Computed values

monoclinic HfO₂ (P2₁/c), (001) surface, 13.1 Å thin film | DFT (PBE) | valence band maximum below the vacuum level: 7.05 eV
ReO3-type MoO₃ (Pm3̄m), neutral native Mo interstitial (Moᵢ), 32-atom simulation cell | AM05 | electronic density of states near the Fermi level (within about 0.4 eV): 0.384 states/eV per atom
AlSb (F4̄3m), (110) surface, 4.4 Å thin film | DFT-LDA | valence band maximum below the vacuum level: 5.34 eV [observed: ionisation energy 5.15 eV (single crystal, (110) face, photoelectric threshold)]
TaMoC₂ (P6̄m2), (112̄0) surface, 8.9 Å thin film | DFT (PBEsol) | electronic density of states near the Fermi level (within about 0.2 eV): 0.558 states/eV per atom
PtCu2 (I4/mmm), (100) surface, 6.9 Å film | DFT-LDA | electronic density of states near the Fermi level (within about 0.2 eV): 0.506 states/eV per atom
rosiaite-type CaSb₂O₆, (112̄0) surface, 10.5 Å thin film | revTPSS | electron affinity (EA): 5.16 eV
B11 ZrAg (P4/nmm) | r2SCAN meta-GGA | electronic density of states near the Fermi level (within about 0.2 eV): 0.543 states/eV per atom | average vF: 5.052 10⁵ m/s
In₃GaP₄ (Cm), (010) surface, 10.2 Å thin film | HSE06@PBE | theoretical bandgap energy: 2.03 eV [observed: In0.75Ga0.25P (P63mc): band gap 1.6 eV (nanostructure, 10 K, photoluminescence assigned to band-to-band emission)]